DFT results

compound & space group & system & functional & remark & result & measured \\
\hline
Ga5Al7 & C2/m & - & PBEsol & - & lowest zone-centre optic mode frequency (negative when imaginary) 28.76 cm⁻¹ & - \\
Y$_5$Cu$_4$Ga & P4/mmm & silicon incorporated on the gallium sublattice (Si$_{Ga}$), 1 of 4 replaced & r2SCAN & - & unit-cell edge length a 3.477 Å; c-axis lattice parameter 17.47 Å; mean distance between the dopant and its 8 nearest neighbours 3.045 Å; atomic volume change ΔΩ/Ω$_0$ -0.311 % & - \\
ScPd5In2 & I4/mmm & - & SCAN+rVV10 & - & density of states within about 0.4 eV of the Fermi energy 0.308 states/eV per atom & - \\
Ga$_4$AlAs$_5$ & I$\bar{4}$ & (100) face, 13.5 Å thick & r2SCAN & - & ionization potential (IP) 4.7 eV & - \\
PbSn$_2$Te$_3$ & Immm & (100) face, 4.5 Å thick & r2SCAN & - & mean distance to the closest neighbouring atom 2.980 Å; height difference between the highest and lowest nuclei in the film 2.205 Å; min. internuclear distance 2.959 Å & - \\
wurtzite MgTe & - & germanium incorporated on the tellurium sublattice (Ge$_{Te}$), 1 of 18 replaced & vdW-DF-cx & - & M$_{tot}$ per cell 1.998 Bohr magnetons; largest atomic spin magnetic moment 0.528 Bohr magnetons & - \\
CaPtPdAl$_2$ & P4/nmm & - & optB86b-vdW & - & density of states within about 0.4 eV of the Fermi energy 0.495 states/eV per atom & - \\
InSnBi & F-43m & (110) surface, 7.8 Å film & r2SCAN & - & specific surface energy 0.2 J/m^2 & - \\
CrB-type ScSi & - & beryllium incorporated on the silicon sublattice (Be$_{Si}$), 8.33% Be doping & HSE06 & - & density of states within about 0.4 eV of the Fermi energy 0.407 states/eV per atom & - \\
AgC$_2$N$_3$ & Pnma & bismuth incorporated on the silver sublattice (Bi$_{Ag}$), 25% Bi doping & r2SCAN & doubtful & unit-cell edge length a 15.86 Å; b lattice parameter 3.347 Å; c-axis lattice parameter 7.223 Å & - \\
BaPd$_2$Ge & P6$_3$/mmc & (11$\bar{2}$0) face, 4.4 Å thick & PBEsol & - & specific surface energy 0.9 J/m^2 & - \\
Cd$_2$SeTe & P$\bar{4}$m2 & neutral cadmium interstitial (Cd$_{i}$), 32 atoms/cell & r2SCAN & - & max. displacement of host atoms 0.126 Å & - \\
Ta$_6$FeAlGa & P$\bar{6}$ & - & LAK & doubtful: it includes the strain energy of another functional's geometry & ΔH$_{mix}$ relative to Ta$_6$FeAl$_2$ (P$\bar{6}$2m) and Ta$_6$FeGa$_2$ (P$\bar{6}$2m) 1.017 meV per atom & - \\
NbSn$_2$S$_6$ & R$\bar{3}$ & neutral lithium interstitial (Li$_{i}$), 36 atoms/cell & r2SCAN & - & density of states within about 0.4 eV of the Fermi energy 0.236 states/eV per atom & - \\
SrMg2H6 & P-31m & Ca substituting for Mg, 1 in 6 & r2SCAN & - & substitution energy -0.3 eV & - \\
La$_3$Ta$_2$N$_6$ & I4/mmm & - & PBEsol & - & V/N 15 A^3/atom & volume 15.38 Å³/atom (293 K, diffraction) \\
Sr$_4$CaS$_5$ & I4/mmm & - & HSE06 & - & unit-cell edge length a 4.228 Å; c-axis lattice parameter 29.83 Å; calculated density 3.430 g/cm3; mean distance to the closest neighbouring atom 2.942 Å; min. internuclear distance 2.892 Å & - \\
SiSn & P4$_3$22 & - & PET-OMAD-S (machine-learned potential) & - & V/N 27 A^3/atom & - \\
V$_4$InAlC$_2$ & P$\bar{6}$m2 & (11$\bar{2}$0) face, 7.3 Å thick & HSE06 & - & work function 3.8 eV & - \\
Sr3V2O8 & R-3m & Sn substituting for V, 25% Sn & PBEsol+U & doubtful: the cell's symmetry or starting geometry may have kept it from a lower structure & largest atomic spin magnetic moment 0.254 Bohr magnetons & - \\
Mg$_2$Pd$_3$Sn & P$\bar{3}$m1 & (10$\bar{1}$0) face, 15.6 Å thick & BEEF-vdW & - & density of states within about 0.2 eV of the Fermi energy 0.380 states/eV per atom & - \\
VMoTaO$_6$ & P$\bar{4}$2$_1$m & - & r2SCAN & - & calculated VBM–CBM gap 0.0 eV & - \\
InBiTe & Pnma & antimony incorporated on the tellurium sublattice (Sb$_{Te}$), 12.5% Sb doping & HSE06 & doubtful & calculated largest eigenvalue gap in the neighborhood of the Fermi level 0.662 eV; M$_{tot}$ per cell 0.000 Bohr magnetons; largest atomic spin magnetic moment 0.000 Bohr magnetons & - \\
YScO$_2$ & R$\bar{3}$m & neutral yttrium antisite on the scandium site (Y$_{Sc}$), 28-atom host supercell, chemical potentials taken from the elemental phases & r²SCAN+rVV10 & - & E$_f$ 0.1 eV & - \\